{"compound": "CuZn2GaTe4", "space_group": "P2221", "method": "r²SCAN", "bulk modulus [GPa]": 52}
{"compound": "Ca4CdO5", "space_group": "I4/mmm", "method": "r²SCAN", "bulk modulus [GPa]": 122}
{"compound": "wolframite-type manganese tungsten oxide", "method": "r2SCAN+U", "bulk modulus [GPa]": 139, "measured": "bulk modulus 131 GPa (single crystal, high-pressure single-crystal diffraction of Macavei and Schulz)"}
{"compound": "Cs4K3Mg6F19", "space_group": "I4/mmm", "method": "r2SCAN+rVV10", "bulk modulus [GPa]": 65}